Calculated properties

## CaCu2Zn2 [I4/mmm], neutral Zn vacancy, 25-atom cell
HSE06 results
electronic DOS in a window of about ±0.4 eV centered on the Fermi energy: 0.367 states/eV per atom

## tetragonal HfMgSc [P4/nmm, no. 129], (100) facet, 7.9 Å film
r²SCAN results
surface energy σ: 1.5 J/m2

## monoclinic MgO₆Si₂Zn [C2/c, no. 15], (110) facet, 12.9 Å film
HSE06 results
calculated E_g: 5.1 eV

## cubic AsCoNi [F4̄3m, no. 216]
HSE06 results
calculated E_g: 0.0 eV

## Ta2RuCo5 [Cmmm], Zr substituting for Ta, 1 in 8
r²SCAN+SOC results
remark: doubtful: it includes the strain energy of another functional's geometry
energy of substitution: 0.4 eV

## tetragonal Fe₇Ir [I4/mmm, no. 139], (100) facet, 6.0 Å film
r²SCAN results
average nearest-neighbor distance: 2.484 Å
slab thickness between the outermost nuclei: 4.122 Å
smallest interatomic separation: 2.464 Å

## tetragonal BaGePdSi₂ [I4mm, no. 107], neutral point defect V(Pd), 45-atom cell, from the pure elements
r²SCAN+SOC results
E_form: 2.8 eV

## rhombohedral AsBi₂Te [R3̄m, no. 166], (101̄0) facet, 3.9 Å film
r²SCAN results
remark: doubtful
electronic DOS in a window of about ±0.2 eV centered on the Fermi energy: 0.432 states/eV per atom

## LiCl [F-43m], (110) surface, 11.5 Å film
r²SCAN results
surface energy σ: 0.3 J/m2

## tetragonal Ga₄TbTi₂ [I4/mmm, no. 139]
PBEsol results
lattice parameter a: 6.675 Å
unit-cell edge length c: 5.378 Å
measured: a = 6.704, c = 5.478 Å (YbMo2Al4 type)

## orthorhombic Cd₄Mg₂SeTe₅ [Pmm2, no. 25], neutral point defect V(Te) (site 2 of 5), 24-atom cell, from the pure elements
SevenNet-l3i5 (machine-learned potential) results
E_form: 2.9 eV

## scheelite NbO₄Y, (001) facet, 10.9 Å film
HSE12 results
calculated direct gap E_g,dir: 6.017 eV
measured: bulk NbO4Y (C2/c): band gap = 4.4 eV (transmittance)